DFT results

SrFe2Ni3 [P6/mmm] / r²SCAN / formation energy from the elements 0.01 eV/atom
Au<sub>2</sub>In [I4/mmm, No. 139] / r²SCAN / formation energy from the elements -0.18 eV/atom
Au<sub>4</sub>BaPt [P6/mmm, No. 191] / r²SCAN / formation energy from the elements -0.50 eV/atom
alpha-nickel(II) orthosilicate / r2SCAN+U / formation energy from the elements -2.05 eV/atom [observed: formation enthalpy -1397 kJ/mol (olivine, 298.15 K, combined solution calorimetry and phase equilibria)]
MoO<sub>6</sub>Sr<sub>3</sub> [R-3, No. 148] / r²SCAN / formation energy from the elements -2.86 eV/atom
alpha-ThSi2-type lanthanum disilicide / r²SCAN / formation energy from the elements -0.70 eV/atom [observed: formation enthalpy -183 kJ/mol (298 K)]
NbO<sub>3</sub>Ra [Pm-3m, No. 221] / r²SCAN / formation energy from the elements -3.01 eV/atom
NaBaBe3As3 [P4/nmm] / r2SCAN+rVV10 / formation energy from the elements -0.69 eV/atom
KSnSiP2 [C2/m] / r2SCAN+rVV10 / formation energy from the elements -0.37 eV/atom
AgAl<sub>6</sub>O<sub>9</sub> [P2/m, No. 10] / r²SCAN / formation energy from the elements -2.99 eV/atom
AuGa<sub>15</sub>O<sub>48</sub>Y<sub>16</sub> [P-1, No. 2] / r2SCANh / formation energy from the elements -2.94 eV/atom
SrLaCuZnSi2 [P3m1] / r²SCAN / formation energy from the elements -0.59 eV/atom
AcLaO<sub>2</sub>Te [Cmcm, No. 63] / HSE / formation energy from the elements -2.51 eV/atom
Pb<sub>2</sub>RhRuSc<sub>4</sub> [P4/mmm, No. 123] / r²SCAN / formation energy from the elements -0.65 eV/atom
Al<sub>3</sub>LaRh<sub>2</sub> [P6/mmm, No. 191] / r²SCAN / formation energy from the elements -0.86 eV/atom
Ba<sub>4</sub>Nb<sub>13</sub>O<sub>22</sub>Rb [I4mm, No. 107] / r²SCAN / formation energy from the elements -2.69 eV/atom
Ge<sub>30</sub>MoNaSe<sub>24</sub>Te<sub>8</sub> [R3m, No. 160] / r2SCAN+rVV10 / formation energy from the elements -0.15 eV/atom
Lu<sub>4</sub>PbSe<sub>3</sub> [I4/mmm, No. 139] / r2SCAN+rVV10 / formation energy from the elements -1.52 eV/atom
In5As4P [Cm] / r²SCAN / formation energy from the elements -0.39 eV/atom
copper metavanadate (CuV<sub>2</sub>O<sub>6</sub>) [Pbcn, No. 60] / r²SCAN / formation energy from the elements -2.09 eV/atom
Sc2ZrTaRu4 [P4/mmm] / r²SCAN / formation energy from the elements -0.70 eV/atom
Ca<sub>7</sub>Ga<sub>16</sub>PtS<sub>16</sub>Se<sub>16</sub> [P2, No. 3] / r2SCANh / formation energy from the elements -1.17 eV/atom
CO<sub>6</sub>Sc<sub>6</sub> [R-3m, No. 166] / r²SCAN / formation energy from the elements -3.02 eV/atom
Al<sub>3</sub>Ni<sub>4</sub>Ta [R-3m, No. 166] / r²SCAN / formation energy from the elements -0.53 eV/atom
Mg<sub>5</sub>Mo<sub>6</sub>O<sub>15</sub> [I-4m2, No. 119] / r²SCAN / formation energy from the elements -2.31 eV/atom
BaBiIO<sub>5</sub> [Cmc2<sub>1</sub>, No. 36] / HSE / formation energy from the elements -1.29 eV/atom
monoclinic Ag15Al7Ga8LaLiSe32 [P2, no. 3] / HSEsol / formation energy from the elements -0.71 eV/atom
AgCu<sub>3</sub>Sc<sub>4</sub> [Im-3m, No. 229] / r²SCAN / formation energy from the elements -0.25 eV/atom
P<sub>2</sub>Pd<sub>2</sub>Y [I4/mmm, No. 139] / r²SCAN / formation energy from the elements -1.02 eV/atom
Au<sub>7</sub>CuO<sub>24</sub>Se<sub>8</sub> [P1, No. 1] / optB86b-vdW / formation energy from the elements -0.52 eV/atom
Y7ScO12 [C2/c] / r²SCAN / formation energy from the elements -3.86 eV/atom
L12 ScPt3 [Pm-3m] / r²SCAN / formation energy from the elements -1.12 eV/atom [observed: formation enthalpy -380 kJ/mol]